Simulation summary

AuGaTe2 (space group I-42d, no. 122), +1.2% uniaxial strain along [110] by LDA → average volume per atom 28.7 Å³/atom
Ga2AlP3 (space group P3m1, no. 156) by GGA-PBEsol → calculated Eg (direct) 1.450 eV
ordered Ba0.25Sr0.5Ca0.25Se (space group P2/m, no. 10), -3% uniaxial strain along [100] by HSE → min. optical phonon freq. at Γ (imag. as negative) 62.40 1/cm
YbHgSn (space group P63mc, no. 186) by HSE03 → calculated bandgap energy 0.00 eV
SbInO3 (space group Pnma, no. 62) by HLE16 → CBM effective mass 0.92 m_0
LiYRhSb (space group F-43m, no. 216) by optB88-vdW → bulk modulus K 97 GPa
In3Sb2 (space group P-3m1, no. 164) by PBEsol+D3 → density of states within about 0.2 eV of the Fermi energy 0.357 states/eV per atom
lanthanum silver oxysulfide (space group Cmme, no. 67) by GGA-PBEsol → average volume per atom 18.9 Å³/atom; vs experiment: LaAgOS (P4/nmm): volume 18.53 Å³/atom (diffraction)
B2BrI5 (space group Pm) by PET-OMat-S+D3(BJ) (machine-learned potential) → min. optical phonon freq. at Γ (imag. as negative) 26.02 1/cm
ordered Mg1.5Zn0.5TiO4 (space group R-3m, no. 166) by GGA-PBEsol → mh* (harmonic average over directions) 1.493 m_0, shear modulus (VRH average) 75.77 GPa, Young's modulus (Voigt–Reuss–Hill average) 197.1 GPa, single-crystal elastic constant C11 273.7 GPa, single-crystal elastic constant C12 113.7 GPa
K2SrNi2S4 (space group C2/m, no. 12) by PBEsol+DMFT → largest paramagnetic-state d-shell local moment at long times 0.465 μB, maximum short-time (τ = 0) d-shell moment 1.141 μB, QP mass enhancement 1.616
NaZn2GaO4 (space group I-42m, no. 121) by PBEsol+U → single-crystal elastic constant C33 113.4 GPa, single-crystal elastic constant C44 63.40 GPa, maximum phonon frequency at Γ (simulation cell) 635.2 1/cm, Poisson's ratio (Voigt–Reuss–Hill average) 0.360, longitudinal sound speed in the polycrystalline material 5.791 km s⁻¹, polycrystalline transverse sound velocity 2.709 km s⁻¹